DFT results

PBEsol gives delafossite copper aluminum oxide (R3̄m, no. 166) (remark: doubtful) a hole conductivity effective mass (directional harmonic mean) of 2.252 m₀. In experiments on CuAlO2 (R-3m), the hole mass is 0.9 m_e (delafossite 3R, single crystal, in the basal plane, 300 K, ARPES).
PBE+D3 predicts that half-Heusler LiMgP (F-43m) has a hole conductivity effective mass (directional harmonic mean) of 0.382 m₀.
optB88-vdW gives AlPO4 (I-4) a hole conductivity effective mass (directional harmonic mean) of 4.549 m₀.
PBEsol gives tetragonal LaCuHf₂O₆ (P4/mmm, no. 123) (on the lattice of LaCuTi2O6) (remark: doubtful) a hole conductivity effective mass (directional harmonic mean) of 2.620 m₀.